{"formula": "tetragonal As5GaIn4", "sg": "I-4, no. 82", "xc": "DFT-r2SCAN", "remark": "without LO-TO splitting", "highest optical phonon frequency at Γ [cm⁻¹]": 241, "measured": "In0.8Ga0.2As (alloy, F-43m): highest zone-centre phonon 250 cm⁻¹ (far-infrared reflectivity)"}
{"formula": "LuCoH6", "sg": "R-3m", "xc": "DFT-r2SCAN", "static k value": 40}
{"formula": "orthorhombic Sc2Se2Te", "sg": "Immm, no. 71", "case": "+1% biaxial strain in the (100) plane", "xc": "DFT-r2SCAN", "length of lattice vector a [Å]": 3.965, "lattice constant b [Å]": 5.430, "c-axis length [Å]": 12.79, "density [g/cm^3]": 4.527, "mean nearest-neighbor separation [Å]": 2.740, "shortest bond length from Se to its first coordination sphere [Å]": 2.695}
{"formula": "tetragonal Ag3Al4Au", "sg": "I4mm, no. 107", "xc": "DFT-r2SCAN", "density [g/cm^3]": 7.915, "mean nearest-neighbor separation [Å]": 2.686, "length of lattice vector a [Å]": 4.909, "c-axis length [Å]": 10.94, "average nearest-neighbor distance around Au (CN = 6) [Å]": 2.707, "average nearest-neighbor distance around Ag (CN = 6) [Å]": 2.733}
{"formula": "orthorhombic LaMn2Os2P4Y", "sg": "C222, no. 21", "xc": "HSE03", "theoretical VBM–CBM gap [eV]": 0.0}
{"formula": "trigonal IrMoO6Ru", "sg": "P3m1, no. 156", "case": "+1% biaxial strain in the (0001) plane", "xc": "DFT-HSE06", "theoretical VBM–CBM gap [eV]": 0.0}
{"formula": "Mg3Al", "sg": "Pm-3m", "xc": "DFT-r2SCAN", "density [g/cm^3]": 2.007, "mean nearest-neighbor separation [Å]": 3.080, "length of lattice vector a [Å]": 4.356, "Mg-site bond length averaged over the 12 nearest neighbours [Å]": 3.080}
{"formula": "triclinic Li2S3SeSnZn", "sg": "P1, no. 1", "xc": "AM05", "harmonic mean of the directional hole effective masses [m0]": 0.556}